ThCr2Si2-type BaPd2As2 (I4/mmm): calculated and measured properties

Lattice constant c
- calculated, LAK: 10.51 Å
- calculated, r2SCAN+rVV10: 10.4 Å
- calculated, DFT (PBEsol): 10.41 Å
- calculated, HSEsol: 10.21 Å
- calculated, vdW-DF-cx: 10.34 Å
- calculated, HSE06+D3: 10.13 Å
- calculated, r2SCAN+D4: 10.41 Å
- calculated, vdW-DF3-opt2: 10.41 Å
- calculated, BEEF-vdW: 10.53 Å
- calculated, DFT (LDA): 10.29 Å
- calculated, hybrid DFT (HSE06): 10.3 Å
- calculated, PBE0: 10.34 Å
- calculated, DFT (PBE): 10.64 Å
- calculated, DFT (r2SCAN): 10.51 Å
- measured: 10.322 Å (ThCr2Si2-type tetragonal, single crystal, 300 K, powder X-ray diffraction)
- measured: 10.315 Å (high-temperature form, ThCr2Si2 type)

Lattice constant a
- calculated, revTPSS: 4.46 Å
- calculated, PBE0: 4.495 Å
- calculated, LAK: 4.614 Å
- calculated, r2SCANh: 4.497 Å
- calculated, vdW-DF3-opt2: 4.503 Å
- calculated, hybrid DFT (HSE06): 4.505 Å
- calculated, DFT (PBE): 4.524 Å
- calculated, r2SCAN0: 4.498 Å
- calculated, PBE+D3: 4.463 Å
- calculated, HSEsol: 4.453 Å
- calculated, DFT (LDA): 4.409 Å
- calculated, RPBE: 4.576 Å
- calculated, DFT (r2SCAN): 4.494 Å
- calculated, DFT (PBEsol): 4.447 Å
- measured: 4.486 Å (high-temperature form, ThCr2Si2 type)
- measured: 4.489 Å (ThCr2Si2-type tetragonal, single crystal, 300 K, powder X-ray diffraction)

Band gap
- calculated, HSE12s: 0.00 eV
- calculated, hybrid DFT (HSE06): 0.00 eV
- calculated, DFT (r2SCAN): 0.00 eV
- calculated, PW91: 0.00 eV
- calculated, SCAN: 0.00 eV
- calculated, DFT (PBEsol): 0.00 eV
- calculated, optB86b-vdW: 0.00 eV
- calculated, TPSS: 0.00 eV
- calculated, rSCAN: 0.00 eV
- calculated, revPBE: 0.00 eV
- calculated, DFT (LDA): 0.00 eV
- calculated, OFR2: 0.00 eV
- calculated, revTPSS: 0.00 eV
- calculated, DFT (PBE): 0.00 eV
- measured: 0 eV (a metal, no gap)